{"compound": "Al₄Ga₃ZnCa₂", "space_group": "P4̄m2, #115", "system": "neutral gallium self-interstitial, supercell of 30 atoms", "method": "r2SCAN+D4", "electronic density of states near the Fermi level (within about 0.4 eV) [states/eV per atom]": 0.255}
{"compound": "Al₂AuTi₃", "space_group": "Cmmm, #65", "system": "(010)-oriented surface, film thickness 17.6 Å", "method": "DFT-r2SCAN", "vacuum work function [eV]": 4.16}
{"compound": "IrScY", "space_group": "Pnma, #62", "system": "(001)-oriented surface, film thickness 8.6 Å", "method": "DFT-PBEsol", "electronic density of states near the Fermi level (within about 0.2 eV) [states/eV per atom]": 0.880}
{"compound": "In3Ga2Te5", "space_group": "I4/mmm", "system": "(110) surface, 9.1 Å film", "method": "DFT-r2SCAN", "E_surf [J/m2]": 0.24}
{"compound": "AuAg4", "space_group": "R-3m", "system": "(10-11) surface, 4.9 Å film", "method": "PET-OMAD-S (machine-learned potential)", "E_surf [J/m2]": 1.14}
{"compound": "In2GaSe2S", "space_group": "P3m1", "system": "neutral Se vacancy (site 3 of 4), 36-atom cell, from the pure elements", "method": "DFT (LDA)", "remark": "doubtful: it includes the strain energy of another functional's geometry", "E_f [eV]": 3.19}
{"compound": "LaOAt", "system": "neutral vacant astatine site in a sheet, supercell of 24 atoms", "method": "optPBE-vdW", "total magnetization of the cell [μ_B]": 1, "largest on-site spin moment [μ_B]": 0.055}
{"compound": "AgCl", "space_group": "P4₂/mnm, #136", "system": "(110)-oriented surface, film thickness 17.5 Å", "expt.": "bulk AgCl (Fm-3m): band gap = 3.0 eV", "method": "HISS", "remark": "doubtful: the cells may differ in a second way, such as a distortion that only some of them made, so their differences needn't come from the stated change", "computed electronic band gap [eV]": 3.57}
{"compound": "SrPt3Si2", "space_group": "P63/mmc", "system": "(10-10) surface, 10.9 Å film", "method": "SevenNet-0 (machine-learned potential)", "E_surf [J/m2]": 1.26}
{"compound": "AlInAsSb", "space_group": "Pmmn, #59", "system": "(100)-oriented surface, film thickness 17.5 Å", "method": "GAM", "remark": "doubtful: it includes the strain energy of another functional's geometry", "E_surf [J/m2]": 0.18}
{"compound": "scheelite-type MoBaO₄", "space_group": "I4₁/a, #88", "system": "(001)-oriented surface, film thickness 6.3 Å", "method": "HISS", "electron affinity (EA) [eV]": 2.15}
{"compound": "AgInSe2", "space_group": "P3m1", "expt.": "AgInSe2 (chalcopyrite, I-42d): bulk modulus = 42 GPa", "method": "PET-OMat-S (machine-learned potential)", "bulk modulus [GPa]": 41}
{"compound": "MgLaPd2Zn", "space_group": "I-4m2", "system": "(100) surface, 6.0 Å film", "method": "DFT-r2SCAN", "computed electronic band gap [eV]": 0.00}
{"compound": "AlAg₂AsS₄", "space_group": "P1, #1", "method": "GW (G₀W₀@r2SCAN)", "computed largest eigenvalue gap in the neighborhood of the Fermi level [eV]": 1.938, "computed energy gap between occupied and unoccupied states [eV]": 1.938}
{"compound": "Ba2Ca2SbBiS", "space_group": "I4mm", "system": "(100) surface, 5.2 Å film", "method": "DFT-r2SCAN", "ionization energy [eV]": 3.15}
{"compound": "NbSe₂", "space_group": "P6₃/mmc, #194", "system": "antimony-on-selenium substitution (site 2 of 2), substitution level 1/32", "method": "HSE06+D3(BJ)", "remark": "doubtful: the cells may differ in a second way, such as a distortion that only some of them made, so their differences needn't come from the stated change", "electronic density of states near the Fermi level (within about 0.4 eV) [states/eV per atom]": 0.442}
{"compound": "MoAl4", "space_group": "P1", "system": "Cd substituting for Al (site 2 of 7), 1 in 24", "method": "r2SCAN-L", "electronic density of states near the Fermi level (within about 0.4 eV) [states/eV per atom]": 0.401}
{"compound": "AgPt₈", "space_group": "P3̄1m, #162", "system": "(101̄0)-oriented surface, film thickness 8.3 Å", "method": "rMS-RPBEl", "electronic density of states near the Fermi level (within about 0.2 eV) [states/eV per atom]": 1.706}
{"compound": "TaW2MoN4", "space_group": "P-6m2", "system": "(11-20) surface, 4.3 Å film", "method": "r2SCAN+SOC", "computed electronic band gap [eV]": 0.00}
{"compound": "AlGa₅N₃As₃", "space_group": "P31m, #157", "method": "BLYP", "electronic density of states near the Fermi level (within about 0.4 eV) [states/eV per atom]": 0.130}
{"compound": "Ga₅IrZr₃", "space_group": "P6̄2m, #189", "system": "(101̄0)-oriented surface, film thickness 23.0 Å", "method": "HISS", "vacuum work function [eV]": 3.66}
{"compound": "D019 InTi₃", "system": "scandium-on-titanium substitution, substitution level 1/18", "method": "DFT-HSE06", "remark": "doubtful: it includes the strain energy of another functional's geometry", "energy of substitution [eV]": 0.19}
{"compound": "B₆PAs₃Sb₂", "space_group": "P3m1, #156", "system": "neutral vacant phosphorus site, supercell of 48 atoms", "method": "DFT-r2SCAN", "remark": "doubtful: the cell, or its vacuum, may be too small for this result", "average outward movement of the atoms coordinating the defect site [Å]": 0.719, "maximum displacement of a host atom from its unrelaxed position [Å]": 0.902}
{"compound": "IrNiO4", "space_group": "I41md", "system": "(110) surface, 4.4 Å film", "method": "DFT (LDA)", "remark": "doubtful: it includes the strain energy of another functional's geometry", "E_surf [J/m2]": 2.06}